CrRu (Pm-3m) by DFT (r2SCAN) → max. atomic moment 2.55 μ_B, μ0M 0.00 T, abs(P(EF)) 0.0 %, energy of the lowest non-ferromagnetic order relative to the ferromagnetic state -20 meV per magnetic atom
BaLa2Cr2TiO9 (Cmmm) by r²SCAN+U → max. atomic moment 2.34 μ_B, μ0M 0.00 T, energy of the lowest non-ferromagnetic order relative to the ferromagnetic state -76 meV per magnetic atom
TlLuF6 (P-6) by an optimally tuned hybrid (PBE-based) → position variance ⟨r²⟩ − ⟨r⟩² of the tuning Wannier function 0.33 Å²
AlWO4 (C2/m) by hybrid DFT (HSE06) → net magnetic moment μ 0.0 μ_B/atom
NaHS (P2_1/m) by G0W0 from r²SCAN, before the exciton → one-shot GW bandgap before subtracting the exciton binding energy 5.86 eV
AgFe5O8 (R-3m) by r²SCAN+U → calculated Eg^dir 0.42 eV
LiEuAs (P-62m) by DFT (r2SCAN) → ΔEf -1.2 eV atom⁻¹
SbAsF8 (P1) by r²SCAN+D4 → atomic volume 15 Å³/atom [measured: SbAsF8 (P21/m): volume = 15.48 Å³/atom (diffraction)]
Mn2As2O7 (C2) by r²SCAN+U → ΔEf -1.8 eV atom⁻¹
NaIn2AlF6 (Fm-3m) by DFT-PBE → compression modulus 42 GPa
NaTlTc2O8 (I-4) by DFT (r2SCAN) → ΔEf -1.6 eV atom⁻¹
Co3Cr2F15 (C2/c) by r²SCAN+U fit to orders → width of the magnon spectrum from mapping the energies of magnetic orders onto a spin model 67 meV, paramagnetic Curie temperature θp by total-energy mapping of magnetic orders -402 K, magnon velocity from energy mapping 11.2 km s⁻¹, MFA antiferromagnetic transition temperature T_N by energy-mapping analysis 483 K